Computed values

When a sheet of In3Al2GaS3Se3 is calculated with PET-MAD-S 1.6 (machine-learned potential), the average in-plane Young's modulus of the sheet is 64.52 N/m.
When BaSrTiSnO6 in No. 47 is calculated with r2SCAN (remark: doubtful: it includes the strain energy of another functional's geometry), the formation energy referenced to the P4/mmm phases of Ba2TiSnO6 and Sr2TiSnO6 is 3.479 meV/atom.
We ran PET-MAD-S 1.6 (machine-learned potential) on HfSnS4 in No. 74 and found that its atomic volume is 23.5 Å³/atom.
We ran optB88-vdW on a sheet of 1T-NbS2 in P-3m1 (3 layers) and found that its near-Fermi-level density of states (DOS, window half-width ≈ 0.2 eV) is 0.581 states/eV per atom.
When a substitutional Sn impurity at the In site (SnIn) (site 1 of 2) in In3GaAl2Sb6 in No. 115 (site fraction 1/6) is calculated with PBE, the calculated energy gap between occupied and unoccupied states is 0.000 eV.
We ran PBEsol on a neutral missing C atom (VC) (site 1 of 2) in Ti5Al2C3 in No. 166 (pure-element reservoirs, 40-atom supercell) and found that its E_f is 2.41 eV.
When a substitutional Br impurity at the Se site (BrSe) (site 5 of 7) in Ta2W2Se7Te in No. 156 (site fraction 1/21) is calculated with PBE+D3(BJ), the substitutional energy is 0.82 eV.
When PtPdNi2(110) surface in No. 47 (t_film = 4.3 Å) is calculated with MACE-MPA-0 (machine-learned potential), the surface energy per unit area is 1.58 J/m2.
When corundum-type Ti2O3(0001) surface (t_film = 9.3 Å) is calculated with PBEsol, the mean nearest-neighbour (NN) spacing is 1.927 Å, the slab thickness between the outermost nuclei is 7.910 Å and the minimum distance between any two atoms is 1.819 Å.
When Li4H8O4IBr2Cl in No. 6 is calculated with PBEsol, the calculated density is 2.794 g cm⁻³, the mean nearest-neighbour (NN) spacing is 1.467 Å, the a-axis lattice constant is 5.656 Å, the cell length b is 7.783 Å, the lattice constant c is 5.698 Å and the conventional unit-cell parameter β is 91.19 deg.
We ran mBJ on a substitutional N impurity at the O site (NO) in stishovite (SiO2) in No. 136 (6.25% N doping) and found that its total magnetic moment per cell is 1 Bohr magnetons and its largest atomic spin magnetic moment is 0.648 Bohr magnetons.
When a neutral missing Cu atom (VCu) (site 2 of 2) in enargite-type Cu3PS4 (pure-element reservoirs, 32-atom supercell) is calculated with PBEsol, the E_f is 0.50 eV.
We ran PBEsol on NiTeSe(11-20) surface in No. 156 (t_film = 9.2 Å) and found that its near-Fermi-level density of states (DOS, window half-width ≈ 0.2 eV) is 0.514 states/eV per atom.
When TiWSi4 in No. 22 is calculated with r2SCAN, the near-Fermi-level density of states (DOS, window half-width ≈ 0.4 eV) is 0.311 states/eV per atom.
When SnGeSi8C10 in No. 1 is calculated with PBE (remark: doubtful), the harmonic average of the effective mass of holes over crystal directions is 0.519 m0.
When a substitutional N impurity at the S site (NS) (next to 3 Nb) in NbMoS4 in No. 187 (+3% equibiaxial strain parallel to (0001), N doping level 25%) is calculated with PBEsol, the near-Fermi-level density of states (DOS, window half-width ≈ 0.4 eV) is 0.144 states/eV per atom.
When a neutral missing Li atom (VLi) in LiZn in No. 123 (supercell size: 32 atoms) is calculated with PBE, the near-Fermi-level density of states (DOS, window half-width ≈ 0.4 eV) is 0.314 states/eV per atom.
When rutile TiO2 in No. 136 is calculated with LDA, the calculated Eg^dir is 1.775 eV. In the lab, TiO2 (P42/mnm) shows a smallest direct gap of 3.2 eV (rutile).
We ran PBEsol on ordered PbS0.5Se0.5(110) surface in No. 123 (t_film = 6.0 Å) and found that its CBM depth below vacuum is 3.12 eV.
We ran PBE on a neutral As antisite on the In site (AsIn) (site 1 of 3) in ordered In0.75Ga0.25As in No. 1 (pure-element reservoirs, 32-atom supercell) (remark: doubtful: it includes the strain energy of another functional's geometry) and found that its E_f is 1.42 eV.
When MgCuP in No. 62 is calculated with PBE, the a-axis lattice constant is 6.529 Å, the cell length b is 3.851 Å and the lattice constant c is 7.147 Å. As measured, it has a = 6.532, b = 3.835, c = 7.17 Å (X-ray diffraction, on the paper's own axes).
We ran HSE06@PBE on a 2D form of α-GeS (1 monolayer) and found that its calculated Eg^dir is 2.463 eV. As measured, bulk GeS (Pnma) has a smallest direct gap of 1.59 eV (single crystal, 295 K, photoreflectance).
When a 2D form of ordered Sb2Se1.5Te1.5 in No. 6 (1 monolayer) is calculated with LDA (remark: doubtful), the VBM depth below vacuum is 4.61 eV.
We ran MACE-MPA-0 (machine-learned potential) on a substitutional S impurity at the N site (SN) (site 4 of 4) in GeSi2N4 in No. 160 (site fraction 1/16) and found that its substitutional energy is 3.69 eV.